Simulation summary

Hg$_3$SbS$_4$Cl (R3) by r²SCAN+rVV10 -> theoretical density 6.25 g/cm^3, energy above the lowest-energy combination of other phases 94 meV atom⁻¹, atomisation energy per atom 2.37 eV per atom
HoCuAl$_2$ (Cmcm) by GGA-PBEsol -> E$_{form}$ -0.46 eV per atom
Y$_2$Pd$_2$In (P4/mbm) by r²SCAN -> theoretical density 7.63 g/cm^3, energy above the lowest-energy combination of other phases -12 meV atom⁻¹, atomisation energy per atom 4.69 eV per atom, electronic density of states at the Fermi level N(E$_F$) 0.51 per eV per atom
ScTaC$_2$ (Fd-3m) by r²SCAN -> average volume per atom 11.7 Å3/atom
AgMgCl$_3$ (R-3) by the Bethe-Salpeter equation (on r²SCAN's bands) -> total oscillator strength f$_{tot}$ of the first bright exciton 0.98 per nm³, E(S$_1$) − E(T$_1$) 537.2 meV, polarization-maximized oscillator strength of the lowest bright excitonic transition 1.5 per nm³, BSE binding energy of the lowest singlet exciton 0.897 eV, splitting between the lowest singlet and the lowest bright exciton 52 meV, energy of the first non-dark singlet exciton relative to the lowest singlet 52 meV
NaTl$_3$Se$_4$ (I422) by r²SCAN+rVV10 -> magnetic moment 0.00 μ_B/atom
PbSn$_{11}$N$_{16}$ (P-4m2) by HSE -> E$_{form}$ 0.29 eV per atom
Na$_2$HfCl$_6$ (P-31m) by HSE -> theoretical band gap 5.45 eV
WOCl$_4$ (I4) by r²SCAN+rVV10 -> theoretical density 4.09 g/cm^3, energy above the lowest-energy combination of other phases -37 meV atom⁻¹, atomisation energy per atom 4.19 eV per atom; vs measured: density = 3.95 g/cm³ (tetragonal)
CuSe (F-43m) by r²SCAN -> magnetic moment 0.00 μ_B/atom
BaBeF$_4$ (Pnma) by r²SCAN -> average volume per atom 13.7 Å3/atom; vs measured: volume = 13.59 Å³/atom (diffraction)
CdGa$_2$Te$_4$ (I-42m) by r²SCAN+rVV10 -> theoretical density 5.70 g/cm^3, energy above the lowest-energy combination of other phases 17 meV atom⁻¹, atomisation energy per atom 2.91 eV per atom; vs measured: CdGa2Te4 (defect chalcopyrite, I-4): density = 5.77 g/cm³
Zr$_2$NbCuZn$_2$ (P4/mmm) by GGA-PBE -> average volume per atom 17.2 Å3/atom
MgHf$_2$Mo (Fm-3m) by GGA-PBEsol -> theoretical band gap 0.00 eV
InAl$_2$As$_3$ (Imm2) by r²SCAN+rVV10 -> energy above the lowest-energy combination of other phases 4 meV atom⁻¹
KHfF5 (C2/c) by r²SCAN -> static dielectric constant ε$_0$ 6.2